Calculated properties

cubic Co₃O₄ was studied in HSE (remark: doubtful: the step to a band edge, which was taken from another method's bands, may not hold here), where its calculated minimum direct band gap equals 3.051 eV.
β-tin Si (space group I41/amd) was studied in RPBE (remark: doubtful: it includes the strain energy of another functional's geometry), where its energy relative to the diamond cubic phase equals 376.3 meV per atom.
Within MACE-MPA-0 (machine-learned potential), NaGaH4 (space group P42/nmc) is found to have a formation energy from the elements of -0.14 eV/atom.
Experiment gives unstrained Fe (Im-3m) a saturation moment per atom of 2.22 μB (magnetization). bcc Fe (space group Im-3m) (+2.4% uniaxial strain along [001], other dimensions held) was studied in GGA-PBEsol, where its total magnetic moment per atom equals 2.13 μB per atom.
Within PET-OMAD-S (machine-learned potential), Cd₃B₂Pb₃C₂ (space group P6̄m2, #187) (under 16 GPa pressure) is found to have a V/N of 16.4 Å³ per atom.
Experiment gives unstrained AgO (P21/c) a volume of 13.25 Å³/atom (diffraction). AgO (silver oxide) (space group P2₁/c, #14) (biaxially strained by +0.8% in the (001) plane) was studied in WC (remark: doubtful), where its V/N equals 13.0 Å³ per atom.
Within GGA-PBEsol, an isolated sheet of InS (indium sulfide) (uniaxially strained by -1.2% along a shortest lattice vector) is found to have a calculated minimum direct band gap of 2.039 eV.
LaTaO₄ (lanthanum tantalum oxide) (space group P4̄m2, #115) (under 4.5 GPa pressure) was studied in GGA-PBEsol, where its conduction-band effective mass equals 0.79 m₀.
Within GGA-PBEsol, CoNiCu2 (space group P3m1) is found to have a V/N of 10.9 Å³ per atom.
intermetallic PdAuSn₆Bi₂ (space group P2, #3) (biaxially strained by -2.4% in the (100) plane) was studied in LAK (remark: doubtful), where its DOS within ~0.2 eV of EF equals 0.367 states/eV per atom.
Within r²SCAN, ordered Sc₀.₇₅Al₀.₂₅N (space group Cmmm, #65) (uniaxial ε_[001] = +2%, ε⊥ = 0) (remark: without LO-TO splitting) is found to have a highest phonon wavenumber at q = 0 (without LO–TO splitting) of 694 cm-1.
Within PBE+D3, AlBP₂ (space group P3m1, #156) is found to have a calculated bandgap of 0.42 eV.
Within MACE-MPA-0 (machine-learned potential), AgAuY₂O₄ (silver gold yttrium oxide) (space group P6̄m2, #187) is found to have a single-crystal elastic constant C44 of 13.20 GPa.
Within SevenNet-0 (machine-learned potential), Ta₂NbN₃ (tantalum niobium nitride) (space group Cm, #8) ((001) plane strained biaxially by +2%, remaining dimensions unchanged) is found to have an E_strained − E_unstrained of 19.62 meV per atom and a mean in-plane normal stress in the tension-positive convention of 13.66 GPa.
In experiments on YAlO3 (perovskite, Pnma), the formation enthalpy is -1813.4 kJ/mol (298 K). YAlO₃ (yttrium aluminum oxide) (space group P3m1, #156) was studied in GGA-PBEsol, where its formation energy from the elements equals -3.08 eV/atom.
Within vdW-DF-C09, TiLaO₂S (space group P4/mmm, #123) is found to have a DOS within ~0.2 eV of EF of 0.381 states/eV per atom.